Simulation summary

With r2SCAN+rVV10, we obtain for trigonal GeS6Se2Sn3 [P3m1] (remark: without LO-TO splitting) a maximum zone-center phonon frequency (no LO-TO splitting) of 364 cm⁻¹.
Calculations on tetragonal AuPdTi [I4mm] (-0.5% biaxial strain in the (110) plane) with PET-OMAD-S (machine-learned potential) yield a volume per atom of 15.5 Å^3/atom.
Calculations on rhombohedral AuTe2Y [R3m] (on the lattice of AgYTe2) with HSE06+D3(BJ) yield a computed Eg of 0.00 eV.
Calculations on CV2 [P-3m1] with optB86b-vdW yield a density of states within about 0.4 eV of the Fermi energy of 0.635 states/eV per atom, a direction-averaged Drude plasma frequency of 2.463 eV, an intraband plasma energy for polarisation parallel to the basal plane of 2.401 eV, a ħω_p,c of 2.583 eV, a direction-averaged ρλ of 23.75 10⁻¹⁶ Ω m² and a ρλ perpendicular to the c-axis of 25.05 10⁻¹⁶ Ω m².
Calculations on monoclinic AgSSb [C2/m] (at 6 GPa) with WC yield a volume per atom of 20.5 Å^3/atom.
Calculations on orthorhombic AgCu4Pt4Ti [Pmmm] (at 20 GPa) with PET-OMat-S (machine-learned potential) yield a lowest q = 0 optical phonon frequency ν_opt (minus sign if imaginary) of 46.82 cm⁻¹.
Calculations on tetragonal AgLaSb [I41md] with PBEsol yield a ρ0 × λ (∥ c) of 38.86 10⁻¹⁶ Ω m².
With PBEsol, we obtain for tetragonal HfMo2Ta [P4/mmm] a formation energy from the elements of -0.08 eV per atom.
With r2SCAN, we obtain for Ti4AuZn [P4/mmm] a formation energy from the elements of -0.29 eV per atom.
Calculations on rhombohedral ZrS2 (zirconium(IV) sulfide) [R-3m] with rVV10 (remark: without LO-TO splitting) yield a maximum zone-center phonon frequency (no LO-TO splitting) of 332 cm⁻¹. Experiment gives ZrS2 (P-3m1) a highest zone-centre phonon of 335 cm⁻¹ (Raman at room temperature).
Calculations on rhombohedral MgSrZn2 [R-3m] with r2SCAN (remark: without LO-TO splitting) yield a maximum zone-center phonon frequency (no LO-TO splitting) of 282 cm⁻¹.
With HSE06+D3, we obtain for monoclinic BrSeV [P21/m] (at 4 GPa) a volume per atom of 20.9 Å^3/atom.
Calculations on monoclinic Cr5Ti [C2/m] (-0.8% biaxial strain in the (010) plane) with r2SCAN yield a d_max from Ti to its first coordination shell of 2.850 Å and an out-of-plane strain ε⊥ for the (010) orientation of 0.825 %.
Calculations on KCd2InSe4 [I-42m] with r2SCAN (remark: without LO-TO splitting) yield a maximum zone-center phonon frequency (no LO-TO splitting) of 218 cm⁻¹.
With SOGGA, we obtain for Pt3Zn2Al [Cmmm] a density of states within about 0.2 eV of the Fermi energy of 0.275 states/eV per atom.
Calculations on orthorhombic AuCaPd [Imma] with PET-OMat-S (machine-learned potential) yield a lowest q = 0 optical phonon frequency ν_opt (minus sign if imaginary) of 53.85 cm⁻¹.
Calculations on trigonal TaW5 [P-3m1] with r2SCAN yield an electrical resistivity at 300 K of 4.4 μΩ·cm.
With HSE06, we obtain for tetragonal GaMg4Ni [I422] a B0 of 60 GPa.
Calculations on rhombohedral LaPSSr [R3m] with r2SCAN yield a formation energy from the elements of -2.09 eV per atom.
With DD-r2SCANH, we obtain for tetragonal Bi2BrLaO4 [P4/mmm] (+1.6% uniaxial strain along [100]) a computed Eg of 2.50 eV.
With HSE06, we obtain for monoclinic Cd2GeSe6Sn3 [C2/m] a density of states within about 0.4 eV of the Fermi energy of 0.102 states/eV per atom.
Calculations on monoclinic Br2I2In2KNa [P2/m] with LDA yield a Γ-point frequency of the computational cell's topmost phonon branch of 166.5 cm⁻¹.
Calculations on monoclinic Na2SSe3SnZn [Cm] with PBEsol (remark: doubtful) yield an average electronic part of the relative permittivity of 5.582 and a long-wavelength refractive index n∞ averaged over polarisation directions of 2.363.
Calculations on orthorhombic CdSc4Sn4Zn3 [Imm2] with PBEsol (remark: doubtful: the cell and its end members may not have kept one structure) yield a mixing energy relative to ScZnSn and ScCdSn in the P63/mmc structure of 8.231 meV/atom.